Calculated properties

[PET-OMat-S (machine-learned potential)] CdNiTe2 (R-3m): elastic stiffness c44 = 21.29 GPa, VRH Poisson's ratio = 0.324, longitudinal sound speed in the polycrystalline material = 3.349 km s⁻¹, S-wave velocity of the polycrystalline material = 1.708 km s⁻¹, Debye temperature ΘD from the average sound velocity = 199.3 K
[SevenNet-l3i5 (machine-learned potential)] Mg2ZrGeO6 (R3): elastic stiffness c44 = 67.32 GPa, VRH Poisson's ratio = 0.279, longitudinal sound speed in the polycrystalline material = 7.181 km s⁻¹, S-wave velocity of the polycrystalline material = 3.977 km s⁻¹, Debye temperature ΘD from the average sound velocity = 593.8 K
[PBE] SnGe (P3m1): elastic stiffness c44 = 23.17 GPa, VRH Poisson's ratio = 0.266, theoretical Vickers hardness (Hv, empirical model) = 3.750 GPa, longitudinal sound speed in the polycrystalline material = 3.835 km s⁻¹, S-wave velocity of the polycrystalline material = 2.166 km s⁻¹, Debye temperature ΘD from the average sound velocity = 230.8 K
[PBE] L12 La3In: elastic stiffness c44 = 21.78 GPa, VRH Poisson's ratio = 0.292, longitudinal sound speed in the polycrystalline material = 3.026 km s⁻¹, S-wave velocity of the polycrystalline material = 1.640 km s⁻¹, Debye temperature ΘD from the average sound velocity = 170.3 K
[SevenNet-l3i5+D3(BJ) (machine-learned potential)] SrPbTi2O6 (P4mm) (remark: doubtful: the cell is unstable against strain in DFT): elastic stiffness c44 = 27.96 GPa, VRH Poisson's ratio = 0.320, longitudinal sound speed in the polycrystalline material = 5.376 km s⁻¹, S-wave velocity of the polycrystalline material = 2.767 km s⁻¹, Debye temperature ΘD from the average sound velocity = 399.5 K
[Stillinger-Weber (force field)] Hg8S4Te3Se (P3m1): elastic stiffness c44 = 16.91 GPa
[PET-OMat-S (machine-learned potential)] NiPtAl5 (R3m): elastic stiffness c44 = 33.79 GPa, VRH Poisson's ratio = 0.362, longitudinal sound speed in the polycrystalline material = 4.952 km s⁻¹, S-wave velocity of the polycrystalline material = 2.302 km s⁻¹, Debye temperature ΘD from the average sound velocity = 313.4 K
[PBE] AuBi2 (Fm-3m), in the AuIn2 lattice: elastic stiffness c44 = 2.58 GPa, VRH Poisson's ratio = 0.474, longitudinal sound speed in the polycrystalline material = 3.318 km s⁻¹, S-wave velocity of the polycrystalline material = 0.739 km s⁻¹, Debye temperature ΘD from the average sound velocity = 86.00 K
[PET-OMat-S (machine-learned potential)] Al8P5As2Sb (R3m): elastic stiffness c44 = 36.50 GPa, VRH Poisson's ratio = 0.262, theoretical Vickers hardness (Hv, empirical model) = 6.103 GPa, longitudinal sound speed in the polycrystalline material = 6.510 km s⁻¹, S-wave velocity of the polycrystalline material = 3.695 km s⁻¹, Debye temperature ΘD from the average sound velocity = 433.1 K
[MACE-MPA-0 (machine-learned potential)] beta-CuCl: elastic stiffness c44 = 8.82 GPa, VRH Poisson's ratio = 0.383, longitudinal sound speed in the polycrystalline material = 3.462 km s⁻¹, S-wave velocity of the polycrystalline material = 1.509 km s⁻¹, Debye temperature ΘD from the average sound velocity = 186.7 K [experiment: CuCl (F-43m): Debye temperature 179 K; CuCl (zincblende, F-43m): Poisson's ratio 0.396 (Hill average from single-crystal stiffnesses, ultrasonic pulse), longitudinal speed of sound 3.512 km/s (Hill average from single-crystal stiffnesses, ultrasonic pulse), transverse speed of sound 1.456 km/s (Hill average from single-crystal stiffnesses, ultrasonic pulse)]
[MACE-MPA-0 (machine-learned potential)] Mg2Co3Fe3C2 (P-4m2): elastic stiffness c44 = 71.31 GPa, VRH Poisson's ratio = 0.287, longitudinal sound speed in the polycrystalline material = 6.633 km s⁻¹, S-wave velocity of the polycrystalline material = 3.625 km s⁻¹, Debye temperature ΘD from the average sound velocity = 540.5 K
[MACE-MPA-0 (machine-learned potential)] wurtzite GaAs (P63mc), in the AlAs lattice: elastic stiffness c44 = 26.47 GPa, VRH Poisson's ratio = 0.298, longitudinal sound speed in the polycrystalline material = 4.705 km s⁻¹, S-wave velocity of the polycrystalline material = 2.525 km s⁻¹, Debye temperature ΘD from the average sound velocity = 293.0 K [experiment: unstrained GaAs (F-43m): Poisson's ratio 0.25, longitudinal speed of sound 5.12 km/s, transverse speed of sound 3.35 km/s (300 K); unstrained GaAs (cubic, F-43m): Debye temperature 344 K]